First-principles data

compound, symmetry, method, result, observed
Mo3SeCl7, Cm, r2SCAN+U+rVV10, per-atom electron population of the occupied Mo(4d) states 4.7; normalized first moment of the occupied Mo 4d projected density of states about the VBM -2.54 eV; per-atom electron population of the occupied Se(4p) states 4.2; normalized first moment of the occupied Se 4p projected density of states about the VBM -2.18 eV; per-atom electron population of the occupied Cl(3p) states 5.4; normalized first moment of the occupied Cl 3p projected density of states about the VBM -3.16 eV, -
GdS₂H₂Cl, P2₁/m, r2SCAN+rVV10, normalized first moment of the occupied S 3p projected density of states about the VBM -2.52 eV; per-atom electron population of the occupied Cl(3p) states 5.4; normalized first moment of the occupied Cl 3p projected density of states about the VBM -3.11 eV, -
Cu₃Ba, P6₃/mmc, DFT-r2SCAN, calculated band gap 0.0 eV, -
BaZnAs2, I4/mmm, r2SCAN+rVV10, reflectivity at 450 nm 31 %; reflectivity at 550 nm 23 %; reflectivity at 633 nm 20 %; reflectivity at 650 nm 21 %, -
LaSrO₂At, P2₁/m, r2SCAN+SOC, SOC-induced valence-band spin splitting 0.00 meV; VB spin-splitting coefficient α 0.00 eV Å; conduction-band spin splitting 0.00 meV; conduction-band spin-splitting coefficient α 0.00 eV Å, -
RuNiSrO₆, C2, r2SCAN+U, principal EFG component V_zz at the Sr site -5.35 ×10²¹ V/m²; η_Q(Sr) 0.35; magnitude of e²qQ/h at the Sr site 39.4 MHz; Sr NQR frequency ν_NQR (highest line) 6.51 MHz; principal EFG component V_zz at the Ni site -2.39 ×10²¹ V/m²; η_Q(Ni) 0.47, -
CdLiKH₄, P6₃, DFT-r2SCAN, ΔE_hull 35 meV atom⁻¹; cohesive energy E_c 2.05 eV atom⁻¹; calculated density 2.40 g/cm^3, -
CaRb₂GeBr₆, Fm-3m, r2SCAN+rVV10, volume 34 Å³/atom, -
CoMnLaGe₂, I-4m2, DFT-r2SCAN, principal EFG component V_zz at the Ge site 9.95 ×10²¹ V/m²; η_Q(Ge) 0.65; magnitude of e²qQ/h at the Ge site 47.2 MHz; Ge NQR frequency ν_NQR (highest line) 7.58 MHz, -
NbLaO₄, Cmc2₁, DFT-HSE06, calculated lowest direct bandgap 4.62 eV; calculated energy gap including spin-orbit interaction 4.41 eV, "NbLaO4 (monoclinic fergusonite, C2/c): band gap 4.35 eV (powder, UV-vis diffuse reflectance)"
CdPt₂Sr₂, Immm, DFT-r2SCAN, partial DOS of Sr 4d states at E_F per eV and Sr atom 0.44; partial DOS of Pt 5d states at E_F per eV and Pt atom 0.20; partial DOS of Cd 4d states at E_F per eV and Cd atom 0.011, -
Pb₃Li₁₄Rb₂O₁₄, Immm, DFT-HSE06, calculated lowest direct bandgap 3.66 eV; calculated energy gap including spin-orbit interaction 3.44 eV; calculated min. direct gap (incl. SOC) 3.68 eV, -